Calculated properties

Calculations on Mg6SnO8 (Fm-3m) (-1.5% biaxial strain in the (001) plane) with r2SCAN0 yield a calculated energy gap of 6.85 eV. With r2SCAN+D3(BJ), we obtain for monoclinic PdHF₆ (C2/m, monoclinic) (remark: doubtful) a unit-cell parameter a of 4.946 Å and a unit-cell edge length b of 8.194 Å. Calculations on a 2D sheet of BiOI with DFT (PBEsol) yield a directional harmonic mean hole mass ⟨1/mh*⟩⁻¹ of 0.467 m_e. Calculations on trigonal Nb₄V₂Mo₃ (P3̄m1, trigonal) (-1% biaxial strain in the (0001) plane) with r2SCAN meta-GGA (remark: doubtful) yield a strain energy of 1.924 meV/atom. Calculations on tetragonal Os₄Ni₅ (I4/mmm, tetragonal) with r2SCAN meta-GGA yield a density of electronic states g(E) within roughly 0.2 eV on either side of the Fermi level of 1.160 states/eV per atom, a Hill-averaged shear modulus GH of 135.2 GPa, an isotropic Young's modulus in the Voigt–Reuss–Hill (VRH) scheme of 351.8 GPa, a C11 of 498.1 GPa, a C12 of 142.5 GPa and a C13 of 226.6 GPa. Calculations on rhombohedral CoCrH₆ (R3̄, rhombohedral) with r2SCAN meta-GGA yield an average volume per atom of 6.4 Å3/atom. With PET-OMAD-S (machine-learned potential), we obtain for orthorhombic ZrZnPbAl (Pmmm, orthorhombic) (-1.6% biaxial strain in the (001) plane) an average volume per atom of 18.9 Å3/atom. Calculations on body-centered cubic Ag (+3.6% uniaxial strain along [001]) with r2SCAN meta-GGA yield a density of electronic states g(E) within roughly 0.2 eV on either side of the Fermi level of 0.267 states/eV per atom, an average vF of 14.49 10⁵ m/s and a uniaxial stress (tension positive) of -1.107 GPa. With DFT (PBEsol), we obtain for monoclinic YAlN₂ (C2/m, monoclinic) (remark: without LO-TO splitting) a highest Γ-point phonon frequency of 696 cm-1. With HSE06 hybrid DFT, we obtain for monoclinic Ag₃P₁₁ (Cm, monoclinic) a calculated lowest direct bandgap of 1.896 eV. With PET-OMat-S (machine-learned potential), we obtain for monoclinic Ag₂HgSnS₂Se₂ (Cm, monoclinic) a bulk elastic modulus of 46 GPa. Calculations on tetragonal Cr₂NiCu (P4/mmm, tetragonal) with SCAN+rVV10 yield a density of electronic states g(E) within roughly 0.4 eV on either side of the Fermi level of 0.896 states/eV per atom and a maximum local spin moment of 2.435 μ_B. With MACE-MPA-0 (machine-learned potential), we obtain for YV2Co2 (I4/mmm) (remark: doubtful: it relaxed to a cell whose proportions differ from the given one's by over 8%) a lowest optical phonon frequency at Γ (imaginary shown as negative) of 94.60 cm-1. With HSE06 hybrid DFT, we obtain for hexagonal Ti₆RuTeSe (P6̄, hexagonal) a calculated energy gap of 0.00 eV. With DFT (PBEsol), we obtain for trigonal SrPb₂As₂ (P3̄m1, trigonal) (remark: without LO-TO splitting) a highest Γ-point phonon frequency of 128 cm-1. With PET-OMat-S (machine-learned potential), we obtain for monoclinic CsCr₅Se₈ (C2/m, monoclinic) (at 1.5 GPa) an average volume per atom of 21.9 Å3/atom. With r2SCAN meta-GGA, we obtain for monoclinic TaNb₃Co₄P₄ (Pm, monoclinic) (at 9 GPa) a calculated energy gap of 0.00 eV. With LAK, we obtain for Mg6Te5Se (C2/m) (-2.4% uniaxial strain along [010]) an effective mass of electrons of 0.24 m_e. With PBE0, we obtain for ZnTe (Pnma) (at 1 GPa) a calculated energy gap of 2.60 eV. As measured, ZnTe (cubic, F-43m) at ambient pressure has a band gap of 2.26 eV (300 K). Calculations on Rh3PtCu4 (P2/m) (at 8 GPa) with r2SCAN meta-GGA yield a unit-cell parameter a of 5.283 Å, a unit-cell edge length b of 2.655 Å, a lattice constant c of 7.157 Å, a density of 12.54 g/cm³, an average nearest-neighbor distance of 2.549 Å and a shortest bond length from Cu to its first coordination sphere of 2.514 Å. With B1WC, we obtain for hexagonal GaAlN₂ (P6₃mc, hexagonal) a calculated energy gap of 3.85 eV. With r2SCAN+rVV10, we obtain for trigonal Li₂ThBi₂ (P3̄m1, trigonal) (at 3 GPa) an average volume per atom of 26.6 Å3/atom. Calculations on tetragonal VW₄Ge₃ (I4/mcm, tetragonal) (+1.5% biaxial strain in the (001) plane) with v2-sregTM (remark: doubtful: the average over energy may be far from the value at the Fermi level itself, and can even change the other way) yield a density of electronic states g(E) within roughly 0.4 eV on either side of the Fermi level of 0.528 states/eV per atom. Calculations on 1T-TiTe₂ (-0.5% uniaxial strain along [11-20]) with r2SCAN+D3(BJ) yield an average volume per atom of 26.9 Å3/atom. When unstrained TiTe2 (P-3m1) is measured, the volume is 26.76 Å³/atom (diffraction). With HSE06 hybrid DFT, we obtain for tetragonal AuCu₂Mg (I4̄m2, tetragonal) a lowest optical phonon frequency at Γ (imaginary shown as negative) of 100.5 cm-1. With rev-vdW-DF2, we obtain for rhombohedral SiBiSe₃ (R3̄, rhombohedral) an average volume per atom of 27.4 Å3/atom. With HSE06 hybrid DFT, we obtain for monoclinic VPtSe₄ (C2/m, monoclinic) a maximum local spin moment of 1.814 μ_B. With r2SCAN+rVV10, we obtain for triclinic SiSbTe₃ (P1, triclinic) a density of 5.931 g/cm³, an average nearest-neighbor distance of 2.811 Å, a unit-cell parameter a of 7.046 Å, a unit-cell edge length b of 7.066 Å and a lattice constant c of 10.62 Å. With DFT (PBEsol), we obtain for NiAs-type ScTe (-1.5% biaxial strain in the (10-10) plane) (remark: doubtful) an average vF of 3.131 10⁵ m/s. With r2SCAN meta-GGA, we obtain for hexagonal LaYO₃ (P6̄m2, hexagonal) (+0.8% biaxial strain in the (0001) plane) an effective mass of electrons of 0.56 m_e. With r2SCAN+D3(BJ), we obtain for monoclinic C₈H₇SbO₂ (P2₁, monoclinic) (remark: doubtful) a directional harmonic mean hole mass ⟨1/mh*⟩⁻¹ of 4.247 m_e. With N12, we obtain for Ag5Ni3 (P2/m) an average volume per atom of 14.5 Å3/atom.